Simulation summary

| formula | symmetry | lab value | method | result |
|---|---|---|---|---|
| YFeF<sub>6</sub> | R-3 | - | r2SCAN+U | degree of spin polarisation of a current flowing in the best direction 0.0 %; maximum altermagnetic splitting ΔE<sub>max</sub> 0.00 eV; mean altermagnetic band splitting 0.000 eV |
| Gd<sub>4</sub>Ga<sub>2</sub>O | I4/mmm | - | DFT (r2SCAN) | net spin moment 0.05 μ_B/atom |
| USb<sub>2</sub>O<sub>6</sub> | C2/m | volume 14.96 Å³/atom (diffraction) | r2SCAN+rVV10 | cell volume per atom 14.7 Å³ per atom |
| Sn<sub>2</sub>P<sub>2</sub>O<sub>7</sub> (stannous pyrophosphate) | I4<sub>1</sub>md | - | DFT (r2SCAN) | net spin moment 0.00 μ_B/atom |
| ThC<sub>7</sub> | C2/m | - | DFT (r2SCAN) | theoretical E<sub>gap</sub> 0.00 eV |
| FeAuF5 | P-1 | - | r2SCAN+U | mass density 5.79 g/cc; E<sub>hull</sub> (compound itself excluded from the hull) 47 meV per atom |
| Li<sub>2</sub>Cr<sub>3</sub>SbO<sub>8</sub> | P4<sub>3</sub>32 | - | r2SCAN+U | mass density 4.71 g/cc; E<sub>hull</sub> (compound itself excluded from the hull) 5 meV per atom |
| GdBiSe<sub>3</sub> | Pnma | - | r2SCAN+rVV10 | mass density 7.18 g/cc; E<sub>hull</sub> (compound itself excluded from the hull) 102 meV per atom; cohesive energy of the solid 4.19 eV per atom |
| Ba3AgSi5 | P-62m | - | DFT (r2SCAN) | bulk modulus K 58 GPa |
| NaLiAl2Se4 | I-4 | - | DD-RSH-CAM with spin-orbit coupling | theoretical DD-RSH-CAM E<sub>g</sub>(min. direct) − E<sub>g</sub>(fundamental) 0.00 eV |
| IrZnGa | Fdd2 | - | the learned potential PET-MAD | MLIP-only relaxed energy of the most stable alternative structure found minus that of the crystal 9 meV per atom |
| Sc2AgAl | Fm-3m | - | DFT-PBE | net spin moment 0.00 μ_B/atom |
| TlInS2 | P3121 | - | r2SCANh | net spin moment 0.00 μ_B/atom |
| CsKCoO<sub>3</sub> | Ama2 | - | r2SCAN+U | formation energy per atom -1.38 eV per atom |
| CrVO<sub>5</sub> | Cc | - | r2SCAN+U | formation energy per atom -1.91 eV per atom |
| EuTaWO<sub>6</sub> | P4mm | - | DFT (r2SCAN) | formation energy per atom -2.90 eV per atom |